DFT results

SrTiSi2O7 in Cmcm, +1.5% uniaxial deformation along [001] by SevenNet-l3i5 (machine-learned potential) → mean atomic volume 13 Å³ per atom
rocksalt CaO in Fm-3m, biaxially strained by +1.6% in the (111) plane, cell otherwise fixed by DFT (PBEsol) (remark: without LO-TO splitting) → highest phonon wavenumber at q = 0 (without LO–TO splitting) 250 1/cm [lab value: unstrained CaO (Fm-3m): highest zone-centre phonon 311 cm⁻¹]
BaTiF6 in R-3m, +2.4% [11-20] uniaxial strain, lateral dimensions fixed by DFT (r2SCAN) → total energy per atom referenced to zero strain 2.388 meV/atom, uniaxial stress σ (positive in tension) 2.102 GPa
Ag2B in Immm by DFT (r2SCAN) → mean atomic volume 15 Å³ per atom
LiAg3I4 in I-42m, +2% isotropic strain within the (001) plane by GFN1-xTB (tight binding) → mean atomic volume 35 Å³ per atom
ScAlF6 in R-3 by PET-MAD-S 1.6 (machine-learned potential) → mean atomic volume 13 Å³ per atom
Ca2NF in R-3m by DFT (r2SCAN) → density 3.054 g/cm^3, mean distance to the closest neighbouring atom 2.441 Å, lattice parameter a 3.529 Å, length of lattice vector c 17.12 Å, mean bond length between the Ca site and its 6 nearest neighbours 2.491 Å
orthorhombic ZnAs, -1.6% uniaxial deformation along [010] by DFT (r2SCAN) → wavenumber of the lowest-lying optical phonon at the Brillouin zone centre (negative if imaginary) 56.51 1/cm, directionally averaged lattice thermal conductivity κ_L at 300 K 3.321 W/(m·K), directionally averaged lattice thermal conductivity at 300 K without isotope scattering 3.337 W/(m·K) [lab value: unstrained ZnAs (Pbca): thermal conductivity 2 W/(m K) (295 K, total conductivity measured at 2-400 K)]
Cd4ZnTe5 in Imm2 by DFT (PBEsol) → electron effective mass m* 0.06 mₑ
chalcopyrite CuGaS2, +1.5% isotropic strain within the (001) plane by hybrid DFT (HSE06) → calculated lowest direct bandgap 2.096 eV, total energy per atom referenced to zero strain 2.500 meV/atom, mean in-plane normal stress in the tension-positive convention 1.382 GPa [lab value: unstrained CuGaS2 (chalcopyrite, I-42d): band gap 2.38 eV (298 K)]
Si3C in C2/m, biaxially strained by +1.5% in the (001) plane, cell otherwise fixed by optB86b-vdW → calculated energy band gap 0.0 eV
ilmenite-type LiNbO3 in R-3, +1% biaxial strain in the (11-20) plane by optB88-vdW → total energy per atom referenced to zero strain 1.030 meV/atom, mean in-plane normal stress in the tension-positive convention 1.448 GPa
HfZr3Ag2 in P4mm by DFT (PBEsol) (remark: without LO-TO splitting) → highest phonon wavenumber at q = 0 (without LO–TO splitting) 203 1/cm
Fr2AgAuS2 in C2/m by DFT (r2SCAN) → orientationally averaged electronic relative permittivity ε_r,∞ 4.073, direction-averaged n(0) 2.018
LuTiSbO6 in P312 by r2SCAN+D3(BJ) → calculated lowest direct bandgap 3.357 eV
Nb4N5 in I4/m, -0.8% biaxial strain in the (001) plane by HSEsol → calculated energy band gap 0.0 eV
InGa4P5 in R3m by DFT (r2SCAN) (remark: doubtful: two programs disagree under PBEsol) → ΔE_f -0.5 eV atom⁻¹
Mo4Se5STe2 in P1 by rVV10 → electron effective mass m* 0.66 mₑ
AlB2-type ZrB2 by DFT-LDA → mean atomic volume 10 Å³ per atom [lab value: volume 10.18 Å³/atom (diffraction)]
In2S3 in Cm by optPBE-vdW → calculated energy band gap 1.2 eV [lab value: In2S3 (β, I41/amd): band gap 2.0 eV (direct)]
CuPS3 in P4_2/mnm by hybrid DFT (HSE06) → calculated energy band gap 2.3 eV [lab value: band gap 2.2 eV (298 K, UV-vis diffuse reflectance)]
InGa2As3 in Cmc2_1 by revM06 → calculated lowest direct bandgap 2.218 eV
La2CdSi2 in Immm by MS0 (remark: doubtful: it includes the strain energy of another functional's geometry) → ΔE_f -0.5 eV atom⁻¹
HfZrCSe in P6_3mc by hybrid DFT (HSE06) → mean density of states in a window of roughly ±0.2 eV centred on E_F 0.168 states/eV per atom
Mg2SSe in R-3m, +1% isotropic strain within the (0001) plane by DFT (r2SCAN) → out-of-plane strain ε_⊥ for the (0001) orientation -0.509 %
CuGa2AsS2 in I-4m2, +2% uniaxial deformation along [100] by hybrid DFT (HSE06) → calculated energy band gap 1.0 eV
La2Rh4NiPdB2 in I4/mmm by PBEsol+SOC → mean density of states in a window of roughly ±0.2 eV centred on E_F 0.170 states/eV per atom
Pb2Si in Imma by DFT (r2SCAN) → ΔE_f 0.3 eV atom⁻¹
GaAlB2N4 in R3m, under 6 GPa by DFT (r2SCAN) → wavenumber of the lowest-lying optical phonon at the Brillouin zone centre (negative if imaginary) 130.4 1/cm, directionally averaged lattice thermal conductivity κ_L at 300 K 33.05 W/(m·K), κ_ph(300 K) perpendicular to the c axis 38.90 W/(m·K), directionally averaged lattice thermal conductivity at 300 K without isotope scattering 34.28 W/(m·K)
Au2TlBiCl6 in R-3 by DFT (PBEsol) → calculated energy band gap 2.1 eV
Zn3Ga2 in P-3m1 by DFT (PBEsol) → mean atomic volume 17 Å³ per atom
γ-InSe in R3m, +4.5% shear strain between [1-100] and [0001] by DD-RSH-CAM → calculated lowest direct bandgap 1.459 eV [lab value: unstrained InSe (rhombohedral, R3m): smallest direct gap 1.35 eV]